Computed values

Compound	Space group	System	Functional	Remark	Result	measured
RhPt2B(100) surface	Pmmn, #59	5.6 Å film	HSE12s	doubtful: the cells may differ in a second way, such as a distortion that only some of them made, so their differences needn't come from the stated change	near-Fermi-level density of states (DOS, window half-width ≈ 0.2 eV) 0.521 states/eV per atom	-
Hf4ZrC5	I4/mmm	-	PET-OMat-S (machine-learned potential)	-	elastic stiffness coefficient c44 151.2 GPa; isotropic Poisson ratio (VRH) 0.212; longitudinal sound velocity v_l (polycrystalline) 6.304 km s⁻¹; isotropic aggregate V_S 3.813 km s⁻¹; Θ_D (elastic) 538.7 K	-
BaRu2Ge2	Fddd	(100) surface, 11.0 Å film	r²SCAN+SOC	doubtful: it includes the strain energy of another functional's geometry	specific surface energy 1.38 J m-2	-
HgZn4S3Se2(010) surface	Imm2, #44	7.9 Å film	HSE06	-	E_vac − E_CBM 3.83 eV	-
Fe15Pd	Pm-3m, #221	neutral Pd(Fe) defect (site 4 of 4), 32-atom cell, Fe-rich	PET-OMat-S (machine-learned potential)	-	defect formation enthalpy ΔH_f -0.07 eV	-
Cs2TcBr4I2	I4/mmm, #139	neutral V(Cs) defect, 36-atom cell	HSEsol	doubtful: the run may have ended in a false, metastable or unconverged electronic or spin state	near-Fermi-level density of states (DOS, window half-width ≈ 0.4 eV) 0.433 states/eV per atom	-
Pt2In3	-	(0001) film, about 11 Å thick, with Sn for the outermost In	optB88-vdW	-	E_vac − E_F 4.49 eV	-
Sn2WMoS8	P3m1, #156	neutral S(Sn) defect (site 1 of 2), 36-atom cell	B1WC	-	theoretical widest DOS gap near the Fermi level E_F 0.521 eV; theoretical ε(lowest unoccupied) − ε(highest occupied) 0.521 eV	-
Pd2Sn	Pnma	W substituting for Sn, 1 in 8	optB88-vdW	doubtful: it includes the strain energy of another functional's geometry	ΔE_sub 2.63 eV	-
Pt3Pd7(100) surface	C2/m, #12	6.9 Å film	HSE06	-	E_vac − E_F 4.87 eV	-
Co2NiCuAl4	Amm2, #38	Ga(Al) defect (site 1 of 2), 1 in 16	r2SCAN	-	ΔE_sub 0.63 eV	-
CaAgTeF	P4/nmm, #129	-	HSE06	-	theoretical E_gap 2.18 eV	-
HfTiPt2Se8	-	two-dimensional (2D) nanosheet	PBEsol	-	E_vac − E_VBM 5.31 eV	-
K2HgSnTe4	I-42m, #121	-	r2SCAN	-	Hill shear modulus 10.48 GPa; VRH-averaged elastic modulus E 26.39 GPa; elastic stiffness coefficient c11 29.82 GPa; elastic stiffness coefficient c12 12.81 GPa; elastic stiffness coefficient c13 8.15 GPa; elastic stiffness coefficient c33 47.88 GPa	-
copper palladium nitride	Pm-3m, #221	-	rev-vdW-DF2	-	near-Fermi-level density of states (DOS, window half-width ≈ 0.4 eV) 0.121 states/eV per atom	-
HfCoAl2	-	(001)-oriented film, about 13 Å thick (on the ordered crystal's own axes), with Sn for the outermost Al	PBEsol	-	near-Fermi-level density of states (DOS, window half-width ≈ 0.2 eV) 0.707 states/eV per atom	-
LaNi2Ag3	P6/mmm, #191	Al(Ni) defect, 1 in 12	PBEsol	-	ΔE_sub -0.65 eV	-
Ta2Mo	I4/mmm, #139	-	SevenNet-l3i5 (machine-learned potential)	-	cell volume per atom 17.4 Å^3/atom	-
CaMg3Zn8	Cm, #8	neutral V(Zn) defect (site 3 of 4), 36-atom cell, from the pure elements	SevenNet-l3i5 (machine-learned potential)	-	defect formation enthalpy ΔH_f 0.58 eV	-
In3Ga5P8	Cm, #8	-	HSE06	-	theoretical widest DOS gap near the Fermi level E_F 1.696 eV; theoretical ε(lowest unoccupied) − ε(highest occupied) 1.696 eV	-
InGa6P3As4	R3m	Ge substituting for Ga (site 1 of 6), 1 in 18	BEEF-vdW	doubtful	net spin magnetization integrated over the cell 0.375 μ_B; maximum atom-resolved spin moment 0.056 μ_B	-
chalcopyrite AgAlS2	I-42d	Ni substituting for Ag, 1 in 8	r2SCAN	-	net spin magnetization integrated over the cell 1 μ_B; maximum atom-resolved spin moment 0.897 μ_B	-
La3Cu(110) surface	P4/mmm, #123	12.8 Å film	r²SCAN+SOC	-	near-Fermi-level density of states (DOS, window half-width ≈ 0.2 eV) 1.334 states/eV per atom	-
Ti8Si2C3N3	P-3m1, #164	-	HSE12s	-	near-Fermi-level density of states (DOS, window half-width ≈ 0.4 eV) 0.244 states/eV per atom	-
Cs2GeBr6(111) surface	Fm-3m, #225	12.3 Å film	LDA	doubtful: it includes the strain energy of another functional's geometry	specific surface energy 0.11 J m-2	-
GaAl4PAs4	Cm, #8	-	r2SCAN	-	unit-cell parameter a 20.71 Å; lattice parameter b 3.984 Å; c 5.631 Å	-
AgCuNiSn	R-3m, #166	-	HISS	-	theoretical E_gap 0.00 eV	-
Fe3Ge	Pm-3m, #221	Re(Fe) defect, 8.33% Re	PBEsol	-	near-Fermi-level density of states (DOS, window half-width ≈ 0.4 eV) 0.945 states/eV per atom; electron spin polarization in an energy window around E_F -40.17 %; net spin magnetization integrated over the cell 24.19 μ_B; maximum atom-resolved spin moment 2.312 μ_B	-
chalcopyrite cadmium germanium arsenide	-	-	PET-MAD-S 1.6 (machine-learned potential)	-	elastic stiffness coefficient c44 38.86 GPa; isotropic Poisson ratio (VRH) 0.292; longitudinal sound velocity v_l (polycrystalline) 4.286 km s⁻¹; isotropic aggregate V_S 2.322 km s⁻¹; Θ_D (elastic) 262.9 K	C44 = 43.2 GPa (single crystal), Poisson's ratio = 0.315, longitudinal speed of sound = 3.78 km/s, Debye temperature = 253 K (single crystal)
YGe	I41/amd, #141	-	HSE06	-	theoretical E_gap 0.00 eV	YGe (Cmcm): band gap = 0 eV (metallic, no gap)
TiTaC	R3m, #160	-	r2SCAN	-	unit-cell parameter a 6.109 Å; c 15.00 Å	-
Cu2ZnBr4	I-42m, #121	-	MACE-MPA-0 (machine-learned potential)	-	lowest zone-centre optic mode frequency (negative when imaginary) 44.18 cm^-1	-